Calculated properties

compound & symmetry & experimental value & functional & incompressibility [GPa] \\
\hline
SrNi2O4 & P21/m & - & r2SCAN+U & 136 \\
SrMn$_2$As$_2$ & I4/mmm & - & r2SCAN & 51 \\
Ti$_2$MoTe$_4$ & C2/m & - & r2SCAN & 57 \\
V$_2$Mn$_2$C$_3$ & R-3m & - & r2SCAN & 225 \\
YMoO3 & Pnma & - & r2SCAN+U & 186 \\
MnPoO$_3$ & R-3 & - & r2SCAN+U & 57 \\
Mn$_5$Hg & C2/m & - & r2SCAN & 79 \\
NiFe$_2$O$_4$ & Imma & NiFe2O4 (Fd-3m): bulk modulus = 198.2 GPa (single crystal, from measured single-crystal elastic constants) & r2SCAN+U & 189 \\
TiWN2 & P63/mmc & - & r2SCAN & 330 \\
ThMn$_3$Au$_2$ & P6/mmm & - & r2SCAN & 104 \\
Ni$_2$Cu$_3$Cd$_4$Zn$_3$ & Amm2 & - & r2SCAN+rVV10 & 122 \\
CdFe$_2$Te$_4$ & Pc & - & r2SCAN & 23 \\
Mo$_4$Ni$_3$Si$_5$ & Amm2 & - & r2SCAN & 253 \\
ScSiTe3 & R-3 & - & r2SCAN & 18 \\
Sc$_2$RuCd & Pm-3m & - & r2SCAN+rVV10 & 109 \\
pyrite-type PtP$_2$ & - & - & r2SCAN+rVV10 & 197 \\
MgCd$_2$As$_2$ & P4$_2$/nmc & - & r2SCAN+rVV10 & 51 \\
Fe$_5$Pt & P-3m1 & - & r2SCAN & 195 \\
CuZn3Fe8O16 & P-4m2 & - & r2SCAN+U & 183 \\
Sc$_2$RhIr$_{11}$Sn$_2$B$_2$ & P4/mmm & - & r2SCAN & 269 \\
MnGaAl2As4 & I-42m & - & r2SCAN & 68 \\
CaPb$_2$SnTe$_4$ & P4/mmm & - & r2SCAN+rVV10 & 45 \\
PrFeO$_3$ & Pnma & - & r2SCAN+U & 180 \\
SiF4 & I-43m & - & r2SCAN+D4 & 11 \\